Calculated properties

[r²SCAN] ordered TiW₀.₅Mo₀.₅Co₄ in P3m1 (remark: doubtful): a-axis lattice constant = 4.715 Å, lattice parameter c = 7.688 Å, volumetric mass density = 9.504 g/cm^3, ⟨dNN⟩ = 2.451 Å, shortest Co nearest-neighbour distance = 2.312 Å, longest Co–X distance (X = first-shell neighbor) = 2.403 Å
[vdW-DF-cx] ordered Mg₀.₅Cd₀.₅TlF₃ in P4/mmm: electron band mass = 0.50 m_0
[rev-vdW-DF2] ZrHf3SSe7 in Cm (remark: doubtful: the gap is so narrow that the bands may be inverted): hole effective mass mh* harmonically averaged over directions = 0.248 m_0
[WC] Ag₂TlRbTe₂ in Pmma, P2/m order with 50% unlike pairs (remark: doubtful: it includes the strain energy of another functional's geometry): energy difference ΔE with respect to the P3̄m1 arrangement having 25% dissimilar-atom pairs = 16.55 meV per atom
[r²SCAN+D3(BJ)-ATM] Nb5Si3 in I4/mcm: volume per atom = 16.0 Å^3/atom [measured: volume 16.03 Å³/atom (diffraction)]
[r²SCAN] Ag2SiSeTe2 in Cmc21, -1.6% biaxial strain in the (100) plane: a-axis lattice constant = 13.39 Å, unit-cell edge length b = 7.385 Å, lattice parameter c = 6.796 Å, volumetric mass density = 5.711 g/cm^3, ⟨dNN⟩ = 2.499 Å, shortest Si nearest-neighbour distance = 2.349 Å
[GGA-PBEsol] Ga in Fm3̄m: electronic density of states near the Fermi level (within about 0.2 eV) = 0.397 states/eV per atom, average vF = 15.86 10⁵ m/s, total energy with respect to the Pa3̄ structure = -26.27 meV per atom
[BEEF-vdW] VTiHfSe₆ in Cm, -1.5% uniaxial strain along [010]: net spin moment = 0.14 μB per atom